Simulation summary

1. SrCaNi4As4 (space group C2/m), +3% uniaxial strain along [100]: DFT (PBEsol) longest distance from As to its first shell of neighbours 2.763 Å, mean transverse strain -0.697 %
2. CaIn2 (space group P6_3/mmc): r2SCAN meta-GGA density of states within about 0.2 eV of the Fermi level 0.124 states/eV per atom
3. LaNbO4 (space group I41/a), +1.5% biaxial strain in the (001) plane: DFT (PBE) theoretical smallest direct gap 4.163 eV; vs observed: unstrained LaNbO4 (monoclinic fergusonite, C2/c): band gap = 4.35 eV (powder, UV-vis diffuse reflectance)
4. TaNb3S8 (space group P2/m), -1.5% isotropic strain within the (001) plane: MACE-MPA-0 (machine-learned potential) (remark: doubtful: it relaxed to a cell whose proportions differ from the given one's by over 8%) energy relative to the unstrained cell 3.206 meV/atom, mean in-plane stress, positive in tension -1.613 GPa
5. TaNbS4, isolated sheet: DFT (PBE) lattice constant a 3.339 Å, lattice constant b 5.800 Å, mean distance to the nearest neighbour 2.475 Å, height between the outermost atoms 3.155 Å
6. ZrTa2TiSi4 (space group Pmm2): r2SCAN meta-GGA (remark: doubtful: it includes the strain energy of another functional's geometry) energy of formation -0.35 eV/atom
7. CsAuO (space group Cmcm): MACE-MPA-0 (machine-learned potential) (remark: doubtful: it relaxed to a cell whose proportions differ from the given one's by over 8%) volume 33.5 Å³/atom; vs observed: CsAuO (I4/mmm): volume = 26.54 Å³/atom (diffraction)
8. Al2Ge4O11 (space group P-1), +0.5% [010] uniaxial strain: HSE06@PBE theoretical band gap 4.21 eV
9. TiMo3 (space group R-3m): DFT (PBE) volume 15.9 Å³/atom
10. YAuTi2O6 (space group Pmn2_1): DFT (PBEsol) theoretical smallest direct gap 1.242 eV
11. 2H-BaMnO3 (space group P63/mmc), +0.75% biaxial strain in the (0001) plane: MACE-MPA-0 (machine-learned potential) energy relative to the unstrained cell 1.034 meV/atom, mean in-plane stress, positive in tension 1.505 GPa
12. BiSeBr (space group Pnma), in the BiSBr lattice: HSE06@PBE theoretical smallest direct gap 2.251 eV; vs observed: BiSeBr (Pnma): smallest direct gap = 1.54 eV (film, room-temperature photoluminescence peak)
13. InAl4P3As2 (space group R3m), +0.8% biaxial strain in the (0001) plane: PET-OMat-S (machine-learned potential) volume 23.2 Å³/atom
14. Mg3HgO4 (space group Cmmm), -2.25% isotropic strain within the (100) plane: DFT (PBE) lowest optical phonon at the zone centre (negative if imaginary) 83.35 cm⁻¹
15. MoSSe (space group P3m1): DFT-LDA (remark: doubtful: it includes the strain energy of another functional's geometry) energy relative to the P-6m2 order with 35% unlike pairs -2.277 meV/atom
16. Mn3Ge (space group Pm-3n), +1% [001] uniaxial strain: SevenNet-l3i5 (machine-learned potential) energy relative to the unstrained cell 0.340 meV/atom, uniaxial stress, positive in tension 0.853 GPa
17. Cd3Pr (space group R-3m), +2% biaxial (0001) strain at constant perpendicular cell length: DFT (PBE) net moment 0.00 μB/atom
18. HfTi5C3N3 (space group Pm): GFN1-xTB (tight binding) shear modulus (Hill average) 119.0 GPa, Young's modulus (Hill average) 304.4 GPa
19. hexagonal diamond Si (space group P6_3/mmc), +0.5% isotropic strain within the (10-10) plane: DFT (PBEsol) theoretical smallest direct gap 0.942 eV; vs observed: unstrained Si (Fd-3m): smallest direct gap = 3.4 eV (300 K)
20. ZnS (space group P42/mnm): DFT (PBE) volume 21.2 Å³/atom; vs observed: ZnS (P63mc): volume = 19.81 Å³/atom (diffraction)
21. Mg3ZnO4 (space group Cmmm), -3% isotropic strain within the (001) plane: MACE-MPA-0 (machine-learned potential) volume 9.4 Å³/atom
22. TaHf2 (space group Fd-3m): DFT (PBE) energy of formation 0.55 eV/atom
23. MnCoPtNi (space group Pmmm): DFT (PBE) volume 12.7 Å³/atom
24. BiSbTe3, sheet: DFT (PBE) energy of formation -0.17 eV/atom